## NbMo2SiC4 in #156, P3m1 chemical order, 30% hetero-pairs
PET-OMat-S (machine-learned potential) results
ΔHf: 0.3 eV atom⁻¹

## C6H7FO3 in #1, under 4 GPa
r²SCAN+D3(BJ) results
CBM effective mass: 1.90 mₑ

## SrCaCuN in #63
DFT (r2SCAN) results
calculated energy gap: 0.0 eV

## Sc3InGa2Al4As10 in #5
PET-MAD-S 1.6 (machine-learned potential) results
lowest optical-branch frequency at the BZ center (negative for an imaginary mode): 30.94 cm-1

## SiF4 in C2/c, +1% biaxial strain in the (001) plane
r²SCAN+D3(BJ) results
average volume per atom: 14 A^3/atom
measured: unstrained SiF4 (I-43m): volume = 15.83 Å³/atom (diffraction)

## CuTaVO6 in #2, P-1 chemical order, 67% hetero-pairs
LDA+U results
remark: not the ground state
magnetization M: 0.1 Bohr magnetons per atom

## ordered In0.4Al0.6P0.8Sb0.2 in #44, same cell size and shape as In2Al3As4Sb
DFT (PBEsol) results
isotropic shear modulus μ (Hill approximation): 34.56 GPa
E_Hill: 83.10 GPa
Poisson's ratio νH in the Hill approximation: 0.203
longitudinal acoustic velocity (polycrystalline average): 5.122 km/s
S-wave velocity of the polycrystalline material: 3.128 km/s

## Cs3TaS4 in #121
hybrid DFT (HSE06) results
volumetric mass density: 3.219 g/cm3
avg. NN distance rNN: 2.720 Å
cell length a: 7.340 Å
unit-cell parameter c: 13.55 Å
average S-site bond length (first coordination sphere): 2.275 Å

## NbNi7 in #225
DFT (PBEsol) results
volumetric mass density: 9.367 g/cm3
avg. NN distance rNN: 2.509 Å
cell length a: 7.095 Å
mean distance between the niobium site and the 12 closest atoms: 2.509 Å

## LiSr2AgP2 in P-6m2, on the lattice of LiBa2AgP2
DFT (PBEsol) results
calculated energy gap: 0.2 eV

## In7P3As3Sb in #44, +2.25% [100]/[001] shear strain
GW (G0W0 from r²SCAN) results
calculated minimum direct band gap: 0.435 eV

## CoPt3Ni2Si3 in #44, uniaxial [001] strain of +0.5%
hybrid DFT (HSE06) results
average volume per atom: 13 A^3/atom

## Pb7SiC4 in #156, under 8 GPa
hybrid DFT (HSE06) results
calculated energy gap: 0.0 eV

## Tl2GeSe3 in P-1, +1.5% biaxial strain in the (001) plane
hybrid DFT (HSE06) results
remark: doubtful
CBM effective mass: 0.58 mₑ

## CaCu3O4 in #65
WC results
density of states within about 0.2 eV of the Fermi energy: 0.373 states/eV per atom
maximum spin magnetic moment on a single atom: 0.000 Bohr magnetons

## GaP in #166, +3% [11-20]/[1-100] shear strain
DFT (PBEsol) results
strain-induced change in total energy: 3.075 meV atom⁻¹
σ_shear: 1.625 GPa

## Mn3Se4 in #176, (0001)-layered antiferromagnetic order
SCAN results
density of states within about 0.4 eV of the Fermi energy: 0.457 states/eV per atom
maximum spin magnetic moment on a single atom: 4.034 Bohr magnetons

## CrCo2Ge in #123, (110)-plane biaxial strain: -1.6%
DFT (r2SCAN) results
magnetization M: 1.0 Bohr magnetons per atom

## Lu4Sc2RhO12 in #1
r²SCAN+rVV10 results
remark: doubtful: it includes the strain energy of another functional's geometry
ΔHf: -3.2 eV atom⁻¹

## ZrTa2VS8 in P2/m
r²SCAN+rVV10 results
magnetization M: 0.2 Bohr magnetons per atom

## Hg4BeSe2Te3 in R3m
MACE-MPA-0 (machine-learned potential) results
lowest optical-branch frequency at the BZ center (negative for an imaginary mode): 18.77 cm-1

## Mn2CoGe in #216
DFT (PBEsol) results
remark: doubtful
average volume per atom: 11 A^3/atom

## RbKBa2P2 in P-4m2
DFT (PBEsol) results
calculated energy gap: 0.9 eV

## wolframite-type MnMoO4, (001)-plane biaxial strain: -1.5%
MS-PBEl results
maximum spin magnetic moment on a single atom: 4.377 Bohr magnetons
strain-induced change in total energy: 2.605 meV atom⁻¹
average of the two in-plane principal stresses (tension taken as positive): -2.245 GPa

## ordered In0.625Ga0.375As in #25, Pmm2 chemical order, 38% hetero-pairs
SevenNet-l3i5 (machine-learned potential) results
average volume per atom: 27 A^3/atom

## L12 Ni3In, +5.4% [110]/[001] shear strain
HISS results
density of states within about 0.2 eV of the Fermi energy: 0.199 states/eV per atom
spin polarization ratio near the Fermi energy: 15.93 %
maximum spin magnetic moment on a single atom: 0.864 Bohr magnetons

## MnCoAl4O8 in F-43m
DFT (PBEsol) results
remark: not the ground state; without LO-TO splitting
highest-frequency Γ mode without LO–TO splitting: 762 cm-1

## Ag6SbPSe6 in #146
DFT (r2SCAN) results
ΔHf: -0.1 eV atom⁻¹

## C3H5As3O8 in Cmc21
rVV10 results
average volume per atom: 12 A^3/atom

## LuGd3Mn2Ga6 in #12
PBE+U results
maximum spin magnetic moment on a single atom: 6.940 Bohr magnetons

## TiRu2MoN4 in #164, under 3 GPa
mBEEF results
average volume per atom: 10 A^3/atom

## W5Mo4 in I4/mmm, +4.5% uniaxial strain along [110]
MS1 results
density of states within about 0.2 eV of the Fermi energy: 0.496 states/eV per atom